Crystal & Space group & System & Theory & Remark & Result & measured \\
\hline
wurtzite ZnO (10$\bar{1}$0) & - & 8.5 Å film & HSE06@PBE & - & calculated band-gap energy 2.64 eV & bulk ZnO (wurtzite, P63mc): band gap = 3.37 eV \\
ZrTiN$_2$ & No. 166 & neutral native nitrogen interstitial, 28-atom cell & GGA-PBEsol & - & maximum change in position of a host atom 0.646 Å & - \\
vacancy-ordered double perovskite Rb$_2$TiCl$_6$ (111) & - & 11.8 Å film & DFT-LDA & doubtful: it includes the strain energy of another functional's geometry & surface energy per unit area 0.11 J/m^2 & - \\
Sc$_2$AlN$_3$ & - & (10$\bar{1}$0) slab, about 8 Å thick ({211} on the underlying cubic axes), with Y for the outermost Sc & GGA-PBE & - & ionization energy 3.08 eV & - \\
HfO2 & - & (001) film, about 8 Å thick, with Se for the outermost O & r2SCAN meta-GGA & - & EA 4.83 eV & - \\
LiFeP & P4/nmm & (100) surface, 7.4 Å film & GGA-PBE & doubtful & electron work function 4.27 eV & - \\
TiReFeCo & P4mm & Hf substituting for Ti, 25% Hf & DFT-LDA & doubtful & total spin magnetic moment of the cell 0.978 μ_B & - \\
HfSn$_2$Se$_6$ & No. 12 & - & PET-OMat-S+D3(BJ) (machine-learned potential) & - & lowest ω$_{opt}$(Γ) (< 0 if imaginary) 33.22 cm-1 & - \\
tetragonal BaTiO3 & P4mm & neutral Ti interstitial, under -1% of biaxial strain in the (001) plane, 40-atom cell, from the pure elements & GGA-PBEsol & doubtful: it includes the strain energy of another functional's geometry & ΔE$_f$ 3.16 eV & - \\
C40 VSi$_2$ (0001) & No. 181 & 6.3 Å film & BLYP & - & net spin moment 0.30 μ_B/atom & - \\
w-AlN & - & neutral interstitial hydrogen atom, 36-atom cell & revPBE & - & total spin magnetic moment of the cell 1 μ_B; maximum local spin moment 0.188 μ_B & - \\
Si$_5$Ge$_2$Sn$_3$ & No. 160 & phosphorus-on-silicon substitution (site 3 of 5), 20% P & SCAN & doubtful & density of states N(E) averaged over approximately E$_F$ ± 0.4 eV 0.145 states/eV per atom & - \\
BaSi$_2$ & No. 191 & neutral silicon vacancy, 36-atom cell & GGA-PBEsol & - & mean outward displacement of first-shell atoms from the defect site -0.090 Å; maximum change in position of a host atom 0.090 Å & - \\
RuIr & - & (110) slab, about 8 Å thick ({100} on the underlying cubic axes), with Ag for the outermost Ir & GGA-PBE & - & electron work function 4.66 eV & - \\
Au$_3$AgIn (11$\bar{2}$0) & No. 156 & 9.2 Å film & GGA-PBEsol & doubtful: the k-mesh, or the interpolation on it, may be too coarse & density of states N(E) averaged over approximately E$_F$ ± 0.2 eV 0.371 states/eV per atom & - \\
HfTiSn$_2$S$_8$ & No. 12 & - & GGA-PBE & - & unit-cell parameter a 12.56 Å; b lattice parameter 7.415 Å; length of lattice vector c 7.170 Å & - \\
Cr & No. 229 & - & BLYP & doubtful & mean atomic volume 11.9 Å³ per atom & volume = 11.99 Å³/atom (diffraction) \\
Li8H6O6BrCl & Pm & - & r²SCAN+D3(BJ) & - & effective mass of electrons 0.57 m0 & - \\
TiTaW2 & Cmm2 & (010) surface, 4.6 Å film & PET-OMAD-S (machine-learned potential) & - & surface energy per unit area 2.72 J/m^2 & - \\
In2AlAs3 & P3m1 & (11-20) surface, 8.5 Å film & PBE+D3(BJ) & - & EA 3.85 eV & - \\
HfN & No. 139 & under -1% of biaxial strain in the (001) plane & GGA-PBEsol & - & unit-cell parameter a 3.143 Å; length of lattice vector c 4.505 Å & - \\
rhombohedral Bi (10$\bar{1}$1) & - & 7.6 Å film & r2SCAN meta-GGA & doubtful & electron work function 4.42 eV & Bi (R-3m): work function = 4.17 eV (mean of literature values, contact potential) \\
NbWO4 & - & (100) film, about 10 Å thick ({110} on the underlying tetragonal axes), with S for the outermost O & r2SCAN meta-GGA & - & calculated band-gap energy 0.00 eV & - \\
Fe & No. 139 & substitutional ruthenium, 1 in 32 & GGA-PBE & - & density of states N(E) averaged over approximately E$_F$ ± 0.4 eV 1.281 states/eV per atom; spin polarization ratio near the Fermi energy 0.03 %; total spin magnetic moment of the cell 0.738 μ_B; maximum local spin moment 1.816 μ_B & - \\
RuSe$_2$ & No. 58 & iodine-on-selenium substitution, 6.25% I & GGA-PBE & - & unit-cell parameter a 4.990 Å; b lattice parameter 6.051 Å; length of lattice vector c 3.809 Å; average bond length at the dopant site (4 nearest neighbors) 2.659 Å; volume change per atom 2.717 % & - \\
inverse spinel Mg$_2$TiO$_4$ & No. 74 & neutral antisite magnesium on the titanium sublattice, 28-atom cell & GGA-PBE & - & mean outward displacement of first-shell atoms from the defect site 0.093 Å; maximum change in position of a host atom 0.118 Å & - \\
YSc3Al2N6 & Pm & - & r2SCAN meta-GGA & - & ΔH$_f$ -1.76 eV per atom & - \\
PtPdGe$_2$ (010) & No. 26 & 18.4 Å film & GGA-PBEsol & - & surface energy per unit area 1.89 J/m^2 & - \\
SiSn & No. 156 & - & r2SCAN meta-GGA & doubtful & density of states N(E) averaged over approximately E$_F$ ± 0.4 eV 0.119 states/eV per atom & - \\
YTaMo$_3$W & No. 160 & - & GGA-PBEsol & - & D$_{calc}$ 11.46 g/cm3; mean nearest-neighbour distance 2.816 Å; unit-cell parameter a 5.324 Å; length of lattice vector c 13.13 Å; mean interatomic distance between tungsten and its 6 nearest neighbouring atoms 2.675 Å; mean interatomic distance between molybdenum and its 6 nearest neighbouring atoms 2.666 Å & - \\
TaW & - & (100) slab, about 11 Å thick, with Ti for the outermost Ta & GGA-PBE & - & electron work function 3.78 eV & - \\
Sn$_3$GeC$_4$ & - & two-dimensional structure & PET-OMat-S (machine-learned potential) & doubtful: the cell and its end members may not have kept one structure & mixing enthalpy ΔH$_{mix}$ with respect to GeC and SnC in the same 2D structure 31.74 meV per atom & - \\